Computed values

zinc-blende MgTe by SCAN -> atomic volume 33.6 Å³ per atom [measured: MgTe (P63mc): volume 33.00 Å³/atom (diffraction)]
Rb2OsO2F4 (C2/m), +1.5% shear strain between [010] and [100] by HISS -> calculated band gap Eg 4.19 eV
BaHfSiO5 (C2/c) by HSE06 hybrid DFT -> calculated minimum direct energy gap 6.208 eV
Ga2In2AsP3 (Pm, #6) by HSE06 hybrid DFT -> calculated band gap Eg 1.54 eV
1T-NbSe2, under 4 GPa pressure by rVV10 -> atomic volume 21.1 Å³ per atom [measured: NbSe2 (P-6m2) at ambient pressure: volume 21.56 Å³/atom (diffraction)]
AgKC2 (P4_2/mmc, #131) by HSE06 hybrid DFT (remark: without LO-TO splitting) -> highest Γ-point phonon frequency 2071 1/cm [measured: AgKC2 (P4/mmm): highest zone-centre phonon 1963 cm⁻¹ (Raman)]
HfTa2Si2C5 (P3m1, #156) by DFT (PBEsol) -> electronic density of states near the Fermi level (within about 0.2 eV) 0.323 states/eV per atom
Be2Li3NaS4 (Cm, #8), under 4 GPa pressure by DFT (PBEsol) (remark: without LO-TO splitting) -> highest Γ-point phonon frequency 635 1/cm